At the CHGNet 0.3.0 (machine-learned potential) level, cubic perovskite lead hafnium oxide shows a V/N of 14.3 A^3/atom. As measured, PbHfO3 (Pbam) has a volume of 14.12 Å³/atom (diffraction).

At the PET-OMAD-S (machine-learned potential) level, As2 La1 Rh2 (space group P4/nmm) shows a V/N of 18.3 A^3/atom.

At the vdW-DF-cx level, HfTiSi2C4 (space group P3m1) (-1.5% biaxial strain in the (0001) plane) shows a V/N of 12.1 A^3/atom.

According to r2SCAN, Ge1 Hf1 P4 Sn2 (space group Cm) has a V/N of 26.3 A^3/atom.

At the CHGNet 0.3.0 (machine-learned potential) level, PdAuSn2 (space group P-3m1) (+1% uniaxial strain along [0001]) shows a V/N of 22.1 A^3/atom.

According to MACE-MPA-0 (machine-learned potential), MoRe6Co (space group P-6m2) has a V/N of 14.6 A^3/atom.

At the PET-OMat-S (machine-learned potential) level, cubic barium plumbate (space group Pm3̄m) shows a V/N of 16.5 A^3/atom. In the lab, BaPbO3 (C2/m) shows a volume of 15.47 Å³/atom (diffraction).

At the PBE+D3 level, Ag1 Cl6 K2 Lu1 (space group Fm3̄m) shows a V/N of 28.8 A^3/atom.

According to PBEsol, ordered In₀.₇₅Al₀.₂₅N (space group R3m) has a V/N of 14.2 A^3/atom.

At the MACE-MPA-0 (machine-learned potential) level, Hg1 N1 P1 Si1 (space group P3m1) shows a V/N of 17.8 A^3/atom.

According to PBE, Y2CuO4 (space group I4/mmm) has a V/N of 12.6 A^3/atom.

According to PBE, Nb1 Ti5 (space group Pmm2) (biaxial ε∥ = -2%, (001) plane) has a V/N of 17.0 A^3/atom.

According to PBE, Ba1 Hf1 O6 Sr1 Ti1 (space group F4̄3m) (biaxial ε∥ = +3.6%, (110) plane) has a V/N of 14.2 A^3/atom.

According to LDA, CsCl-type YRh has a V/N of 18.9 A^3/atom. Experimentally, it has a volume of 19.77 Å³/atom (diffraction).

At the PBEsol level, Ba2 O6 Os1 Zr1 (space group Fm3̄m) (at p = 1.5 GPa) shows a V/N of 13.5 A^3/atom.

At the rVV10 level, Nb1 S3 Se2 Ta2 Te3 W1 (space group P3m1) (biaxial ε∥ = -1%, (0001) plane) shows a V/N of 22.9 A^3/atom.